{"formula": "zincblende GaP", "sg": "F-43m, cubic", "xc": "WC", "cell volume per atom [Å^3/atom]": 20.6, "lab value": "volume = 20.24 Å³/atom (diffraction)"}
{"formula": "rocksalt MgO(001)", "case": "film 12.7 angstroms in thickness", "xc": "HSEsol", "ionization energy [eV]": 6.45, "lab value": "MgO (Fm-3m): ionisation energy = 6.7 eV (MIES)"}
{"formula": "HgMgS5Zn3", "sg": "R3m, rhombohedral", "xc": "PBE+D3", "directionally averaged hole effective mass (harmonic mean) [m_0]": 0.502}
{"formula": "La2O3", "sg": "C2/m, monoclinic", "case": "substitutional Cl impurity at the O site (4-fold site), doped at 1 in 24, biaxially strained by -2.4% in the (10-10) plane", "xc": "DFT (LDA)", "unit-cell parameter a [Å]": 7.151, "unit-cell parameter b [Å]": 3.792, "length of lattice vector c [Å]": 5.806, "doped-site bond distance d_avg, averaged over the 4 nearest neighbours [Å]": 2.724, "relative change in volume per atom [%]": 3.342}
{"formula": "CaF8Zn3", "sg": "Pm-3m, cubic", "xc": "DFT (PBEsol)", "directionally averaged hole effective mass (harmonic mean) [m_0]": 2.148, "highest Gamma-point phonon wavenumber of the calculated cell [cm^-1]": 459.5}
{"formula": "AlGaSn6Zr10", "sg": "P-31m, trigonal", "xc": "DFT (LDA)", "calculated energy band gap [eV]": 0.00}
{"formula": "Li2O6TeZr", "sg": "R3, rhombohedral", "case": "neutral missing Zr atom, 40-atom supercell", "xc": "mBJ", "calculated electronic gap between occupied and empty levels [eV]": 0.000}
{"formula": "zincblende CW", "xc": "DFT (PBEsol)", "unit-cell parameter a [Å]": 4.666, "ρ [g/cm³]": 12.81, "average nearest-neighbour interatomic distance [Å]": 2.020, "mean W–neighbor distance (4 nearest neighbors) [Å]": 2.020, "lab value": "CW (P-6m2): density = 15.7 g/cm³ (pore-free)"}
{"formula": "InGa4Sb5", "sg": "R3m", "xc": "DFT (PBE)", "unit-cell parameter a [Å]": 4.458, "length of lattice vector c [Å]": 54.56, "ρ [g/cm³]": 5.319, "average nearest-neighbour interatomic distance [Å]": 2.705, "closest atom–atom distance [Å]": 2.685}
{"formula": "As2LaNi2", "sg": "I4/mmm, tetragonal", "xc": "PET-OMat-S (machine-learned potential)", "cell volume per atom [Å^3/atom]": 17.4}
{"formula": "BBe2F2KO3", "sg": "R32, rhombohedral", "case": "substitutional P impurity at the O site, 1 of 12 replaced", "xc": "r²SCAN+D3(BJ)", "cell spin magnetic moment [μ_B]": 1, "maximum spin magnetic moment on a single atom [μ_B]": 0.214}
{"formula": "NaTl(001)", "sg": "Fd-3m, cubic", "case": "film 3.7 angstroms in thickness", "xc": "DFT (PBEsol)", "remark": "doubtful", "average DOS within approximately ±0.2 eV of the Fermi level [states/eV per atom]": 0.555}